First-principles data

MoSeTe (P-6m2) was studied in DFT (LDA), where its bulk modulus B_0 equals 51 GPa.
Ga2NCl (P-6m2) was studied in DFT (LDA) (remark: doubtful: the gap is so narrow that the bands may be crossed or inverted), where its theoretical minimum vertical band gap equals 0.511 eV.
ordered In0.5Ga0.5S (R3m) was studied in GW (G₀W₀@PBE), where its theoretical band-gap energy equals 1.87 eV.
Within DFT (r2SCAN), WTiSi2 (R-3m) (remark: doubtful: it includes the strain energy of another functional's geometry) is found to have an E_f of 0.02 eV per atom.
ordered Mg0.875Zn0.125O (Cmmm) (-2.25% [100] uniaxial strain) was studied in HSE06@PBE, where its theoretical band-gap energy equals 5.88 eV.
ordered Ge0.125Si0.875 (P-43m) (under biaxial strain of -3.6% in the (001) plane) was studied in PET-MAD-S 1.6 (machine-learned potential) (remark: without LO-TO splitting), where its highest optical phonon frequency at Γ equals 530 cm-1.
Within DFT-PBEsol, MoHfN2 (P-6m2) is found to have an electronic DOS in a window of about ±0.2 eV centered on the Fermi energy of 0.279 states/eV per atom and a mean Fermi speed of 2.380 10⁵ m/s.
In (Pm-3m) was studied in DFT (r2SCAN), where its average volume per atom equals 27.9 Å³ per atom. As measured, In (I4/mmm) has a volume of 25.49 Å³/atom (diffraction).
AgReS4 (I41/amd) was studied in DFT-PBEsol (remark: doubtful: it includes the strain energy of another functional's geometry), where its E_f equals 0.02 eV per atom.
Within DFT (r2SCAN), Fe4MnNb (P-6m2) (remark: doubtful: it includes the strain energy of another functional's geometry) is found to have an E_f of -0.02 eV per atom.
A free-standing 2D crystal of GaS was studied in DFT-PBEsol (remark: without LO-TO splitting), where its highest optical phonon frequency at Γ equals 360 cm-1.
Within DFT-PBE, CSi3 (P3m1) (-2.4% [0001] uniaxial strain) is found to have an electronic DOS in a window of about ±0.2 eV centered on the Fermi energy of 0.189 states/eV per atom, a mean Fermi speed of 4.397 10⁵ m/s and a uniaxial stress (+ tensile, − compressive) of -6.803 GPa.